Q: What does r²SCAN give for Fe4Co3Ni (Cmmm) (+1.5% uniaxial strain along [010], other dimensions held)?
A: The average DOS within approximately ±0.2 eV of the Fermi level is 0.768 states/eV per atom, the spin polarization near the Fermi level is -65.38 % and the max. atomic spin moment ms is 3.080 μ_B.

Task: estimate the rVV10 result for a two-dimensional structure of hafnium diselenide (on the lattice of TiSe2).
Answer: average DOS within approximately ±0.2 eV of the Fermi level 0.184 states/eV per atom

Task: estimate the GGA-PBE result for Hf3Pt (P63/mmc) (at 5 GPa).
Answer: average DOS within approximately ±0.2 eV of the Fermi level 0.976 states/eV per atom

Task: estimate the BLYP result for Ni4AuCuSn2 (R-3m).
Answer: average DOS within approximately ±0.2 eV of the Fermi level 0.598 states/eV per atom

Task: estimate the GGA-PBEsol result for ordered PtGe0.5Si0.5 (Pmc2_1) (+0.8% uniaxial strain along [100]).
Answer: average DOS within approximately ±0.2 eV of the Fermi level 0.231 states/eV per atom, total energy per atom referenced to zero strain 0.425 meV/atom and uniaxial stress (+ tensile, − compressive) 1.103 GPa

Task: estimate the GGA-PBE result for TiTaSiGe (Pmmm) (-3% biaxial strain in the (010) plane).
Answer: average DOS within approximately ±0.2 eV of the Fermi level 0.443 states/eV per atom, total energy per atom referenced to zero strain 37.83 meV/atom and average in-plane normal stress (+ tensile, − compressive) -13.27 GPa

Q: What does r²SCAN give for TaWS2Se2 (P-6m2)?
A: The average DOS within approximately ±0.2 eV of the Fermi level is 0.415 states/eV per atom.

Q: What does LDA give for Au3Ag3Sn2 (Amm2) (-2.4% biaxial strain in the (001) plane) (remark: doubtful)?
A: The average DOS within approximately ±0.2 eV of the Fermi level is 0.244 states/eV per atom and the total energy per atom referenced to zero strain is 5.961 meV/atom.

Task: estimate the GGA-PBE result for bcc Fe (Im-3m).
Answer: average DOS within approximately ±0.2 eV of the Fermi level 0.968 states/eV per atom, average band velocity magnitude at EF 3.986 10⁵ m/s, spin polarization near the Fermi level 46.50 %, Voigt–Reuss–Hill shear modulus 82.81 GPa, VRH-averaged elastic modulus E 217.8 GPa and C11 283.5 GPa
When it is measured, the shear modulus is 82 GPa (α, 293 K), the Young's modulus is 207 GPa (annealed) and the C11 is 226 GPa (α, 298 K).

Task: estimate the revPBE result for bismuth ferrite (R3c) (remark: not the ground state).
Answer: average DOS within approximately ±0.2 eV of the Fermi level 0.577 states/eV per atom, spin polarization near the Fermi level -48.60 % and max. atomic spin moment ms 3.043 μ_B
Experimentally, it has an ordered moment of 3.9 μB (for Fe, give or take 0.2, including the spin that spreads onto neighbouring oxygen, at 5 K, by inelastic neutron scattering, on a single crystal).

Task: estimate the LDA result for IrGe (Pnma).
Answer: average DOS within approximately ±0.2 eV of the Fermi level 0.542 states/eV per atom

Q: What does WC give for BiPbGeTaO6 (F-43m) (remark: doubtful)?
A: The average DOS within approximately ±0.2 eV of the Fermi level is 0.064 states/eV per atom.

Q: What does r²SCAN give for W2Mo3 (C2/m) (-1% uniaxial strain along [001])?
A: The average DOS within approximately ±0.2 eV of the Fermi level is 0.514 states/eV per atom, the total energy per atom referenced to zero strain is 1.658 meV/atom and the uniaxial stress (+ tensile, − compressive) is -3.331 GPa.

Q: What does revPBE give for rock-salt ScSb (Fm-3m)?
A: The average DOS within approximately ±0.2 eV of the Fermi level is 0.179 states/eV per atom and the average band velocity magnitude at EF is 6.403 10⁵ m/s.

Q: What does SCAN give for KCuWN2 (P-4m2)?
A: The average DOS within approximately ±0.2 eV of the Fermi level is 0.546 states/eV per atom.

Task: estimate the rev-vdW-DF2 result for NbSeTe (P6_3mc) (on the lattice of MoSeTe).
Answer: average DOS within approximately ±0.2 eV of the Fermi level 1.202 states/eV per atom

Task: estimate the GGA-PBE result for ordered Ta0.75Nb0.25P (Pmm2).
Answer: average DOS within approximately ±0.2 eV of the Fermi level 0.176 states/eV per atom

Task: estimate the GGA-PBEsol result for Mo2Al (Fm-3m).
Answer: average DOS within approximately ±0.2 eV of the Fermi level 1.188 states/eV per atom and average band velocity magnitude at EF 3.511 10⁵ m/s

Q: What does PBE+D3(BJ) give for ordered ZrSe1.5Te0.5 (Cm) (+1% biaxial strain in the (100) plane, other dimensions held)?
A: The average DOS within approximately ±0.2 eV of the Fermi level is 0.124 states/eV per atom, the total energy per atom referenced to zero strain is 1.616 meV/atom and the average in-plane normal stress (+ tensile, − compressive) is 1.071 GPa.

Q: What does optB88-vdW give for W3Mo4 (R-3m)?
A: The average DOS within approximately ±0.2 eV of the Fermi level is 0.798 states/eV per atom.

Task: estimate the r²SCAN result for Ni2CuAg (F-43m).
Answer: average DOS within approximately ±0.2 eV of the Fermi level 1.028 states/eV per atom, average band velocity magnitude at EF 2.280 10⁵ m/s, spin polarization near the Fermi level -66.20 % and max. atomic spin moment ms 0.503 μ_B

Q: What does GFN1-xTB (tight binding) give for Si4GeC2Sn (Pm) (+1.5% biaxial strain in the (100) plane)?
A: The average DOS within approximately ±0.2 eV of the Fermi level is 0.311 states/eV per atom, the total energy per atom referenced to zero strain is 3.731 meV/atom and the average in-plane normal stress (+ tensile, − compressive) is 2.264 GPa.

Task: estimate the GGA-PBE result for Ni3Hg2Ga (P4/mmm) (+1.5% uniaxial strain along [110], other dimensions held).
Answer: average DOS within approximately ±0.2 eV of the Fermi level 0.579 states/eV per atom, total energy per atom referenced to zero strain 1.628 meV/atom and uniaxial stress (+ tensile, − compressive) 2.585 GPa

Task: estimate the LDA result for titanium monosilicide (Cmmm).
Answer: average DOS within approximately ±0.2 eV of the Fermi level 0.548 states/eV per atom